We ran HSE on GaAl2MoSc2 in C2/m, no. 12 (+3.6% shear, axes [010] and [100]) and found that its calculated VBM–CBM gap is 0.00 eV.

We ran r²SCAN on Tl4SbAsBi2 in I-4, no. 82 and found that its calculated VBM–CBM gap is 0.00 eV.

When Ca2BN2Br in R-3m, no. 166 is calculated with GLLB-SC, the calculated VBM–CBM gap is 5.70 eV.

When chalcopyrite InCuS2 is calculated with HSE, the calculated VBM–CBM gap is 1.29 eV. When it is measured, the band gap is 1.55 eV (chalcopyrite, single crystal, optical absorption).

When ZnHg2Mg2S5 in R3m, no. 160 is calculated with r²SCAN+rVV10, the calculated VBM–CBM gap is 0.89 eV.

When Ni4AlSb in F-43m, no. 216 (fixed MgNi4Sb cell) is calculated with HSE, the calculated VBM–CBM gap is 0.00 eV.

We ran HSE06+D3(BJ) on alpha-HfNBr and found that its calculated VBM–CBM gap is 3.23 eV.

When ScLuGe2 in Amm2, no. 38 is calculated with GGA-PBEsol, the calculated VBM–CBM gap is 0.00 eV.

When Mg2Cd3STe4 in Imm2, no. 44 is calculated with HSE, the calculated VBM–CBM gap is 1.98 eV.

We ran MS0 on InB4P4Sb in I-4, no. 82 and found that its calculated VBM–CBM gap is 1.60 eV.

When PbSnSSe in P2/m (-1.5% uniaxial strain along [100]) is calculated with HSE, the calculated VBM–CBM gap is 0.00 eV.

When LiO in P42/mnm, no. 136 (under 20 GPa pressure) is calculated with LDA, the calculated VBM–CBM gap is 3.16 eV. In the lab, LiO (P63/mmc) at ambient pressure shows an optical gap of 3.0 eV (powder, 295 K, UV/Vis diffuse reflectance).

When Al3CuZr3Ge2 in P-62m, no. 189 is calculated with GGA-PBEsol, the calculated VBM–CBM gap is 0.00 eV.

When stannite SnMnCu2Se4 (+2% (001) biaxial strain, out-of-plane dimension fixed) is calculated with r²SCAN+rVV10, the calculated VBM–CBM gap is 0.00 eV. Measurements on unstrained SnMnCu2Se4 (kesterite, I-4) find a band gap of 0.88 eV (direct).

When BiAlCdTe in Cm, no. 8 is calculated with HSE, the calculated VBM–CBM gap is 0.60 eV.

We ran GAM on AgPd5S in P4/mmm, no. 123 and found that its calculated VBM–CBM gap is 0.00 eV.

When CoMn2Ge in F-43m, no. 216 (+1.5% uniaxial strain parallel to [001]) is calculated with HSE, the calculated VBM–CBM gap is 0.00 eV.

We ran HSE06+D3 on Ga3Zn3Te2SeI3 in P31m, no. 157 and found that its calculated VBM–CBM gap is 1.92 eV.

When Al3Ge in Pm-3m, no. 221 is calculated with PBEsol+D3(BJ), the calculated VBM–CBM gap is 0.00 eV.

When PtZrSi in Pnma, no. 62 is calculated with M06-SX, the calculated VBM–CBM gap is 0.00 eV.

When Ni2SiO4 in Fd-3m, no. 227 ((111) plane strained biaxially by -1.5%) is calculated with TASK, the calculated VBM–CBM gap is 2.14 eV.

When Cd4HgS3Te2 in R3m (+2.25% shear strain between [11-20] and [1-100]) is calculated with HSE, the calculated VBM–CBM gap is 0.29 eV.

When BeCaSi2N4 in I-4, no. 82 is calculated with r²SCAN+D4, the calculated VBM–CBM gap is 3.68 eV.

We ran r²SCAN on MgSrO2 in R-3m, no. 166 and found that its calculated VBM–CBM gap is 4.19 eV.